DFT-PBEsol gives Nd2MnReGe2 in P-4m2 (1 + 1 superlattice) (remark: doubtful) an average DOS within approximately ±0.4 eV of the Fermi level of 2.550 states/eV per atom.

DFT-PBEsol predicts that monoclinic Hf2Fe7 in C2/m, monoclinic has a formation energy per atom of -0.22 eV/atom.

hybrid DFT (HSE06) predicts that trigonal Fe4InGa in P-3m1, trigonal (1 + 1 superlattice) has an average DOS within approximately ±0.4 eV of the Fermi level of 0.244 states/eV per atom, a spin polarization near the Fermi level of -5.17 % and a largest single-site spin moment (m_max) of 2.879 Bohr magnetons.

r2SCANh predicts that orthorhombic SrCo2Ga2 in Fddd, orthorhombic (remark: doubtful) has a calculated band gap Eg of 0.39 eV.

DFT (r2SCAN) predicts that trigonal Ba2AlGaSn2H2 in P3m1, trigonal (2 + 2 superlattice) has a V/N of 24.3 Å³ per atom.

DFT-PBEsol predicts that beta-CoGa has a V/N of 11.5 Å³ per atom. In experiments on it, the volume is 11.92 Å³/atom (diffraction).

DFT (r2SCAN) gives Ti2MoCu in P4/mmm an average DOS within approximately ±0.4 eV of the Fermi level of 0.936 states/eV per atom.

DFT (r2SCAN) gives orthorhombic Ca2Pb4Te3Se3 in Pmmm, orthorhombic (1 + 1 superlattice) a V/N of 31.6 Å³ per atom.

vdW-DF-C09 gives hexagonal LuHBr2 in P6_3/mmc, hexagonal (remark: doubtful) a me* of 0.78 m₀.

MACE-MPA-0 (machine-learned potential) gives orthorhombic BaSrCa2Ag2 in Amm2, orthorhombic (1 + 1 superlattice) a formation energy per atom of -0.17 eV/atom.

DFT (r2SCAN) predicts that tetragonal WMoRuRh in P4/mmm, tetragonal (4 + 4 superlattice) has a V/N of 14.7 Å³ per atom.

DFT-PBEsol predicts that trigonal Ba2H2O2BrCl in P3m1, trigonal (1 + 1 superlattice) has a θD^el of 186.2 K.

hybrid DFT (HSE06) gives CsHTe in P21/m a formation energy per atom of -0.64 eV/atom.

DFT-PBEsol predicts that rhombohedral Ba4Pt2CuAu in R3m, rhombohedral (1 + 1 superlattice) has an average DOS within approximately ±0.4 eV of the Fermi level of 0.723 states/eV per atom.

TASK gives a sheet of Pb2Bi2S5 (two layers, parallel, S over a deeper S) a calculated band gap Eg of 1.73 eV.

DD-PBE0 predicts that fluorite-type SrF2 has a calculated band gap Eg of 12.20 eV.